According to DFT (r2SCAN), Mg3CaO4 [Cmmm, orthorhombic] has a lattice constant a of 6.193 Å, a lattice constant b of 8.743 Å, a lattice constant c of 3.086 Å, a density of 3.518 g/cm³ and a mean distance to the nearest neighbour of 2.145 Å.
According to DFT (r2SCAN), KCsSb2O4 [C2, monoclinic] has a lowest optical phonon at the zone centre (negative if imaginary) of 56.05 cm⁻¹, a mean electronic relative permittivity of 3.299 and a long-wavelength refractive index (mean over directions) of 1.816.
According to PET-OMAD-S (machine-learned potential), Ge3SnSeTe3 [P4/mmm, tetragonal] has an elastic constant C44 of 9.96 GPa, a Poisson's ratio (Hill average) of 0.292, a longitudinal speed of sound in a polycrystal of 3.644 km/s, a transverse speed of sound in a polycrystal of 1.974 km/s and an elastic Debye temperature of 220.9 K.
At the MS2 level, IrTi [Cmmm, orthorhombic] (remark: doubtful: it includes the strain energy of another functional's geometry) shows a formation energy of -0.89 eV per atom.
At the optB88-vdW level, AlTiAu2 [P4/mmm, tetragonal] shows a net magnetic moment of 0.24 μB per atom.
At the DFT (r2SCAN) level, RhBaCl6 [R-3m, rhombohedral] shows a lowest optical phonon at the zone centre (negative if imaginary) of -39.47 cm⁻¹.
According to HSE06+D3(BJ), Ta2Se [P4/nmm, tetragonal] (+3% (001) biaxial strain, out-of-plane dimension fixed) has a theoretical band gap of 0.00 eV. In the lab, unstrained Ta2Se (P4/nmm) shows a band gap of 0 eV (a metal, no gap).
According to r2SCAN+D3(BJ), ordered SrGa0.5Al0.5 [R3m, rhombohedral] has an elastic constant C33 of 43.40 GPa, an elastic constant C44 of 6.81 GPa, a Poisson's ratio (Hill average) of 0.245, a longitudinal speed of sound in a polycrystal of 3.878 km/s, a transverse speed of sound in a polycrystal of 2.254 km/s and an elastic Debye temperature of 228.1 K.